{"formula": "Ge5SiN8", "sg": "R-3m, #166", "xc": "PBE+D3(BJ)", "hole mass (harmonic mean over directions) [m_e]": 0.762}
{"formula": "ilmenite-type LiTaO3", "sg": "R-3", "xc": "DFT (r2SCAN)", "hole mass (harmonic mean over directions) [m_e]": 1.705}
{"formula": "V-Mn-Co-Bi compound V2MnCoBi2", "sg": "R3m, #160", "xc": "DFT-PBE", "remark": "doubtful: the gap is so narrow that the bands may be inverted", "hole mass (harmonic mean over directions) [m_e]": 0.895}
{"formula": "ZnSiN2", "sg": "R3m, #160", "xc": "DFT (LDA)", "hole mass (harmonic mean over directions) [m_e]": 0.647, "shear modulus (Hill average) [GPa]": 98.74, "Young's modulus (Hill average) [GPa]": 254.2, "elastic constant C11 [GPa]": 357.9, "elastic constant C12 [GPa]": 130.4}
{"formula": "rhombohedral TiBaO3", "case": "+2.4% biaxial strain in the (0001) plane, other dimensions held", "xc": "DFT (LDA)", "hole mass (harmonic mean over directions) [m_e]": 1.305, "energy relative to the unstrained cell [meV/atom]": 15.00, "mean in-plane stress, positive in tension [GPa]": 7.954}
{"formula": "GeO2", "sg": "C2221, #20", "xc": "PBE+U", "remark": "doubtful", "hole mass (harmonic mean over directions) [m_e]": 3.810}
{"formula": "SiGe", "sg": "R3m, #160", "case": "+1% biaxial strain in the (11-20) plane", "xc": "GFN1-xTB (tight binding)", "remark": "doubtful: the gap is so narrow that the bands may be inverted", "hole mass (harmonic mean over directions) [m_e]": 0.165}
{"formula": "SnO", "case": "sheet, +1.5% uniaxial strain along a shortest lattice vector", "xc": "DFT (r2SCAN)", "hole mass (harmonic mean over directions) [m_e]": 4.045, "energy relative to the unstrained cell [meV/atom]": -0.039, "uniaxial stress, positive in tension [N/m]": 0.014}
{"formula": "Al2TaNbO8 (aluminum tantalum niobium oxide)", "sg": "Cm, #8", "case": "+3.6% biaxial strain in the (001) plane, other dimensions held", "xc": "DFT-PBE", "remark": "doubtful", "hole mass (harmonic mean over directions) [m_e]": 3.711}
{"formula": "LuBiSc2O6 (lutetium bismuth scandium oxide)", "sg": "R32, #155", "xc": "DFT-PBE", "hole mass (harmonic mean over directions) [m_e]": 3.369}
{"formula": "Pb2ZrTiO6 (lead zirconium titanium oxide)", "sg": "R3m, #160", "case": "+0.8% biaxial strain in the (0001) plane", "xc": "DFT-PBEsol", "hole mass (harmonic mean over directions) [m_e]": 0.621, "energy relative to the unstrained cell [meV/atom]": 1.311, "mean in-plane stress, positive in tension [GPa]": 2.253}
{"formula": "PbHgSe2 (lead mercury selenide)", "case": "freestanding sheet, -0.75% biaxial strain in its plane", "xc": "WC", "hole mass (harmonic mean over directions) [m_e]": 0.092}
{"formula": "GaAl4P5 (gallium aluminum phosphide)", "sg": "R3m, #160", "case": "+3% biaxial strain in the (0001) plane", "xc": "DFT-PBEsol", "hole mass (harmonic mean over directions) [m_e]": 0.308, "energy relative to the unstrained cell [meV/atom]": 20.37, "mean in-plane stress, positive in tension [GPa]": 5.163}
{"formula": "KCr3O8 (potassium chromium oxide)", "sg": "C2/m, #12", "case": "-2% uniaxial strain along [001]", "xc": "DFT-PBE", "remark": "doubtful", "hole mass (harmonic mean over directions) [m_e]": 2.434}
{"formula": "thortveitite-type Mg2P2O7", "case": "+1.6% biaxial strain in the (001) plane", "xc": "DFT-PBEsol", "hole mass (harmonic mean over directions) [m_e]": 2.165, "energy relative to the unstrained cell [meV/atom]": 2.695, "mean in-plane stress, positive in tension [GPa]": 2.810}
{"formula": "CdHgS2 (cadmium mercury sulfide)", "sg": "R3m, #160", "case": "on the lattice of MgHgS2", "xc": "DFT (r2SCAN)", "hole mass (harmonic mean over directions) [m_e]": 0.202}
{"formula": "PtSe2 (platinum selenide)", "case": "freestanding sheet", "xc": "LAK", "hole mass (harmonic mean over directions) [m_e]": 2.774}
{"formula": "NaAg3Li4S4 (sodium silver lithium sulfide)", "sg": "P-43m, #215", "xc": "MS2", "hole mass (harmonic mean over directions) [m_e]": 0.531}
{"formula": "Mo2SSe3", "sg": "Imm2, #44", "case": "+2% biaxial strain in the (010) plane, other dimensions held", "xc": "rev-vdW-DF2", "hole mass (harmonic mean over directions) [m_e]": 0.847, "energy relative to the unstrained cell [meV/atom]": 10.49, "mean in-plane stress, positive in tension [GPa]": 4.251}
{"formula": "Ge2Sb2S2Te3", "sg": "Cm, #8", "xc": "GLLB-SC", "hole mass (harmonic mean over directions) [m_e]": 0.195}
{"formula": "YSc2In2N5 (yttrium scandium indium nitride)", "sg": "Immm, #71", "case": "-2% biaxial strain in the (100) plane", "xc": "DFT-PBE", "hole mass (harmonic mean over directions) [m_e]": 0.582}
{"formula": "NbLi2AsO6", "sg": "R3, #146", "xc": "DFT (LDA)", "remark": "doubtful", "hole mass (harmonic mean over directions) [m_e]": 2.455}
{"formula": "TaAu3Se2Te2", "sg": "Cmm2, #35", "xc": "PBE+SOC", "hole mass (harmonic mean over directions) [m_e]": 0.286}
{"formula": "Rb4GaVF12 (rubidium gallium vanadium fluoride)", "sg": "P-3m1, #164", "case": "+3% uniaxial strain along [0001]", "xc": "r2SCAN+D3(BJ)", "remark": "doubtful", "hole mass (harmonic mean over directions) [m_e]": 6.434}
{"formula": "SnZn2SiO6", "sg": "R3, #146", "case": "+2.4% biaxial strain in the (0001) plane", "xc": "PBE+D3(BJ)", "hole mass (harmonic mean over directions) [m_e]": 2.714}
{"formula": "Ga2PAs", "sg": "Cm", "case": "-2% biaxial strain in the (100) plane", "xc": "DFT-PBEsol", "hole mass (harmonic mean over directions) [m_e]": 0.167, "energy relative to the unstrained cell [meV/atom]": 9.490, "mean in-plane stress, positive in tension [GPa]": -3.497}
{"formula": "half-Heusler CoTiSb", "case": "at 4 GPa", "xc": "r2SCAN+rVV10", "hole mass (harmonic mean over directions) [m_e]": 0.712, "experimental value": "CoTiSb (half-Heusler C1b, F-43m) at ambient pressure: hole mass = 0.59 m_e (single crystal, light holes, ARPES)"}
{"formula": "K3GaSe3 (potassium gallium selenide)", "sg": "P21/c, #14", "xc": "DFT-PBE", "hole mass (harmonic mean over directions) [m_e]": 1.953}
{"formula": "ScAlO3 (scandium aluminum oxide)", "sg": "R32, #155", "xc": "mBJ", "remark": "doubtful", "hole mass (harmonic mean over directions) [m_e]": 1.931}
{"formula": "Na2CaZrO4 (sodium calcium zirconium oxide)", "sg": "P-1, #2", "xc": "DFT-PBE", "remark": "doubtful", "hole mass (harmonic mean over directions) [m_e]": 1.422}
{"formula": "CdZnSn2O6 (cadmium zinc tin oxide)", "sg": "R3, #146", "xc": "DFT (r2SCAN)", "hole mass (harmonic mean over directions) [m_e]": 2.576}
{"formula": "hexagonal CdSe", "xc": "DFT-PBEsol", "hole mass (harmonic mean over directions) [m_e]": 0.158, "experimental value": "hole mass = 0.6 m_e"}